Computed values

We ran rSCAN on Ir2ZnGe (Fm-3m) and found that its V/N is 13.8 Å³ per atom.
When Nb5MoSn2 (P-4m2) is calculated with r²SCAN, the V/N is 18.2 Å³ per atom.
We ran PBEsol on MgZnS2 (I-42d) (at 2 GPa) and found that its V/N is 20.3 Å³ per atom.
When CuZnGe (F-43m) is calculated with r2SCAN+SOC, the V/N is 15.5 Å³ per atom.
When CsRbAuF6 (Cm) (+2% biaxial strain in the (010) plane) is calculated with r²SCAN, the V/N is 18.5 Å³ per atom.
We ran PET-OMat-S (machine-learned potential) on Ba4FeCuO6 (C2/m) and found that its V/N is 18.2 Å³ per atom.
We ran SevenNet-l3i5 (machine-learned potential) on Ta4Nb2C5N (Cm) and found that its V/N is 11.6 Å³ per atom.
We ran SCAN+rVV10 on Al5As2P3 (R3m) and found that its V/N is 21.3 Å³ per atom.
When ZrInSn (Cmcm) is calculated with PBEsol, the V/N is 22.1 Å³ per atom.
When NaSe (disodium diselenide) (R3m) is calculated with PET-MAD-S 1.6+D3(BJ) (machine-learned potential), the V/N is 24.7 Å³ per atom.
When C2H3AgClN (P21/m) (at 4.5 GPa) is calculated with r2SCAN+D3(BJ), the V/N is 11.0 Å³ per atom.
When InB4P3As2 (I-4m2) is calculated with PET-MAD-S 1.6 (machine-learned potential), the V/N is 15.4 Å³ per atom.
When MgZn2Se3 (P63mc) is calculated with OFR2, the V/N is 23.4 Å³ per atom.
When C (carbon) (R-3m) is calculated with r2SCAN+rVV10, the V/N is 8.9 Å³ per atom. Experimentally, C (Fd-3m) has a volume of 5.67 Å³/atom (323 K, diffraction).
We ran HSE06 on Ti3Mo2Si3C8 (P3m1) and found that its V/N is 11.9 Å³ per atom.
We ran HSE06 on TiTa2Ge6 (C222) and found that its V/N is 15.8 Å³ per atom.
We ran PBEsol on AlVO4 (aluminum orthovanadate) (F-43m) and found that its V/N is 21.1 Å³ per atom.
We ran optPBE-vdW on Si3CGe2 (I-4m2) (-2.4% uniaxial strain along [110]) and found that its V/N is 17.5 Å³ per atom.
We ran TM on LiCu3 (Pm-3m) and found that its V/N is 11.3 Å³ per atom.
When ScGaAlN3 (Imm2) (-1.5% uniaxial strain along [010]) is calculated with PET-OMat-S (machine-learned potential), the V/N is 9.9 Å³ per atom.
We ran PBEsol on 4H-Ge (P63/mmc) (+3.6% biaxial strain in the (11-20) plane) and found that its V/N is 24.1 Å³ per atom. When unstrained Ge (Fd-3m) is measured, the volume is 22.64 Å³/atom (298 K, diffraction).
We ran HSE12 on Pt2ZnCu5 (I4/mmm) and found that its V/N is 13.0 Å³ per atom.
We ran r²SCAN on ScPdGaAl4 (P4/mmm) and found that its V/N is 17.0 Å³ per atom.
When LuCoIrGe2 (I-4m2) is calculated with HSE06, the V/N is 16.2 Å³ per atom.